Calculated properties

| compound | space group | case | theory | remark | result | observed |
|---|---|---|---|---|---|---|
| CrBi4Te7 | C2/m | -0.8% biaxial strain in the (010) plane | HSE06 | - | largest spin moment on one atom 3.757 μB | - |
| VSnTaS6 | Cm | - | HSE06+D3(BJ) | - | largest spin moment on one atom 1.778 μB | - |
| NaLi2CrF6 | R-3 | - | PBEsol+SOC | - | largest spin moment on one atom 2.798 μB; largest orbital moment on one atom, in size 0.035 μB | - |
| O'3-sodium nickelate | - | - | HSE03 | - | largest spin moment on one atom 0.883 μB | ordered moment = 1 μB (monoclinic Jahn-Teller distorted layered structure, powder, for Ni, neutron diffraction) |
| Sr2CoB2O6 | C2/m | -1.5% biaxial strain parallel to (001) | BEEF-vdW | - | largest spin moment on one atom 2.613 μB | - |
| NdBi2O4Cl | P4/mmm | - | sX-LDA | - | largest spin moment on one atom 2.680 μB | - |
| AgTlMnTe2 | F222 | - | HSE06 | - | largest spin moment on one atom 4.355 μB | - |
| Gd2CN2O2 | P-3m1 | +1.6% biaxial strain in the (0001) plane, other dimensions held | HSE06 | - | largest spin moment on one atom 6.847 μB | - |
| MnC18N5H16O4 | P-1 | under uniaxial strain of +3% in the [001] direction | r2SCAN+rVV10 | - | largest spin moment on one atom 3.356 μB | - |
| cesium vanadium trichloride | P63/mmc | +1.5% biaxial strain parallel to (0001) | r2SCAN | doubtful: the run may have ended in a false, metastable or unconverged electronic or spin state | largest spin moment on one atom 2.003 μB; energy relative to the unstrained cell 1.012 meV/atom; mean in-plane stress, positive in tension 0.535 GPa | unstrained CsVCl3 (P63/mmc): ordered moment = 1.97 μB (for V, neutron diffraction) |
| Rb3ErV2O8 | P-3m1 | +1.2% biaxial strain parallel to (11-20) | TM | not the ground state | largest spin moment on one atom 2.939 μB | - |
| KNp2Te6 | Immm | - | HSE06 | - | largest spin moment on one atom 3.183 μB | - |
| Sc3CoPt2 | P4/mmm | under 12 GPa | PBEsol | doubtful | largest spin moment on one atom 0.358 μB | - |
| Y5ScFe2O2 | Amm2 | - | HISS | - | largest spin moment on one atom 2.752 μB | - |
| KTlMnSnI6 | R3 | in the TlAgMnSnI6 lattice | PBEsol | - | largest spin moment on one atom 4.126 μB | - |
| SnCu3O4 | Fmm2 | - | HSE06 | - | largest spin moment on one atom 0.576 μB | - |
| Ta2MnS2Se4 | P3m1 | AFM, alternating (10-10) planes | HSE06 | - | largest spin moment on one atom 3.664 μB | - |
| CoGa2SSe3 | P1 | - | PBEsol | not the ground state | largest spin moment on one atom 2.042 μB | - |
| CrV2CN2 | I4/mmm | in the CrNb2CN2 lattice | HSE06 | doubtful | largest spin moment on one atom 2.786 μB | - |
| Cu5Co3PtNi | P4mm | - | PBEsol | - | largest spin moment on one atom 1.661 μB | - |
| BaLaFeBiO6 | Cm | - | HSE12s | - | largest spin moment on one atom 4.213 μB | - |
| RbMgCrI6 | P312 | - | HLE16 | - | largest spin moment on one atom 3.861 μB | - |
| MgV5O12 | C2 | under uniaxial strain of +1% in the [100] direction | HSE12s | - | largest spin moment on one atom 2.314 μB; energy relative to the unstrained cell 0.334 meV/atom; uniaxial stress, positive in tension 0.852 GPa | - |
| Cu2NiO2 | C2/c | spins 90° spiral | HSE06 | - | largest spin moment on one atom 1.647 μB | - |
| NdAs2O4Cl | P4/mmm | - | r2SCAN | - | largest spin moment on one atom 2.672 μB | - |
| LiMgFeO3 | Imm2 | under uniaxial strain of -1.5% in the [001] direction | LMBJ | - | largest spin moment on one atom 4.088 μB | - |
| FeNiF6 | R-3 | - | HSE06 | - | largest spin moment on one atom 4.173 μB | - |
| barium iron tantalate | P4/mmm | in the Sr2FeTaO6 lattice | HSE06 | - | largest spin moment on one atom 4.232 μB | - |
| LuCoGaO4 | Cm | - | r2SCAN | - | largest spin moment on one atom 2.518 μB | - |
| V2AgO6 | P-1 | under 2 GPa | HSE06 | doubtful: the run may have ended in a false, metastable or unconverged electronic or spin state | largest spin moment on one atom 0.195 μB | - |
| NbVS2Se2 | P-3m1 | - | HSE06 | - | largest spin moment on one atom 1.659 μB | - |
| IrCo3 | Pm-3m | - | r2SCAN+SOC | - | largest spin moment on one atom 2.070 μB; largest orbital moment on one atom, in size 0.118 μB | - |